crystal; space group; case; functional; result; lab value
ordered Ga₀.₅Al₀.₅P₀.₂₅As₀.₇₅; P3m1, trigonal; -; HSE06@PBE; "computed largest eigenvalue gap in the neighborhood of the Fermi level 1.698 eV; computed energy gap between occupied and unoccupied states 1.698 eV"; -
Mg₂O₃Zn; P3̄m1, trigonal; neutral V_Zn, 24-atom cell; revPBE; "computed largest eigenvalue gap in the neighborhood of the Fermi level 3.384 eV; computed energy gap between occupied and unoccupied states 0.000 eV"; -
cotunnite-type CaH2; Pnma; La substituting for Ca, 1 in 8; PBE+D3(BJ); "computed largest eigenvalue gap in the neighborhood of the Fermi level 2.449 eV; computed energy gap between occupied and unoccupied states 0.000 eV"; -
GeSi₈Sn₃; P31m, trigonal; neutral Ge_Si (next to 1 Ge, 2 Si and 1 Sn), 36-atom cell; LAK; "computed largest eigenvalue gap in the neighborhood of the Fermi level 0.326 eV; computed energy gap between occupied and unoccupied states 0.326 eV"; -
KH2PO3S; Cm; neutral O vacancy (next to 1 H), 32-atom cell; PBE0@PBE; "computed largest eigenvalue gap in the neighborhood of the Fermi level 6.736 eV; computed energy gap between occupied and unoccupied states 6.736 eV"; -
scandium(III) sulfide; Fddd, orthorhombic; -; HSEsol; "computed largest eigenvalue gap in the neighborhood of the Fermi level 1.768 eV; computed energy gap between occupied and unoccupied states 1.768 eV"; band gap 2.78 eV
ordered Sn₀.₅Ge₂.₅N₄; R3̄m, rhombohedral; Ga_Ge (4-fold site), 20% Ga; HSE06; "computed largest eigenvalue gap in the neighborhood of the Fermi level 1.746 eV; computed energy gap between occupied and unoccupied states 0.000 eV; net magnetic moment of the simulation cell (spin only) 1 μ_B; largest single-site spin moment (m_max) 0.157 μ_B"; -
ordered AcOBr₀.₅Cl₀.₅; P4mm, tetragonal; Se_Cl, 1 in 4; PBEsol; "computed largest eigenvalue gap in the neighborhood of the Fermi level 3.205 eV; computed energy gap between occupied and unoccupied states 0.025 eV"; -
chalcopyrite As₂BeSi; -; -; r2SCAN+D4; "computed largest eigenvalue gap in the neighborhood of the Fermi level 1.321 eV; computed energy gap between occupied and unoccupied states 1.321 eV"; -
Ge3Si3N8; Cc; Sb substituting for Ge (site 1 of 3), 1 in 6; HSEsol; "computed largest eigenvalue gap in the neighborhood of the Fermi level 1.544 eV; computed energy gap between occupied and unoccupied states 0.992 eV; net magnetic moment of the simulation cell (spin only) 1 μ_B; largest single-site spin moment (m_max) 0.147 μ_B"; -
high-temperature clinoenstatite (magnesium metasilicate); -; N_O (3-fold site), 8.33% N; r²SCAN; "computed largest eigenvalue gap in the neighborhood of the Fermi level 2.252 eV; computed energy gap between occupied and unoccupied states 2.182 eV"; undoped MgSiO3 (enstatite, Pbca): band gap 8.8 eV (300 K, normal-incidence specular reflectance)
ordered CdS₀.₇₅Se₀.₂₅; P3m1, trigonal; In_Cd (site 2 of 4), 6.25% In; r²SCAN; "computed largest eigenvalue gap in the neighborhood of the Fermi level 0.970 eV; computed energy gap between occupied and unoccupied states 0.000 eV"; -
ordered Ge₀.₅Si₀.₅O₂; Cmmm, orthorhombic; -; HSE06@PBE; "computed largest eigenvalue gap in the neighborhood of the Fermi level 5.070 eV; computed energy gap between occupied and unoccupied states 5.070 eV"; -
rutile tin dioxide; P4₂/mnm, tetragonal; neutral V_O, 24-atom cell; HSE06; "computed largest eigenvalue gap in the neighborhood of the Fermi level 1.643 eV; computed energy gap between occupied and unoccupied states 1.643 eV"; undoped SnO2 (P42/mnm): band gap 3.6 eV (300 K, optical)
magnesium chromite; I4₁/amd, tetragonal; Ag_Mg, 1 in 4; r²SCAN; "computed largest eigenvalue gap in the neighborhood of the Fermi level 2.196 eV; computed energy gap between occupied and unoccupied states 0.000 eV"; MgCr2O4 (Fd-3m): band gap 3.1 eV (nanostructure)
Al₂InN₃; P2₁, monoclinic; -; r²SCAN; "computed largest eigenvalue gap in the neighborhood of the Fermi level 2.118 eV; computed energy gap between occupied and unoccupied states 2.118 eV"; -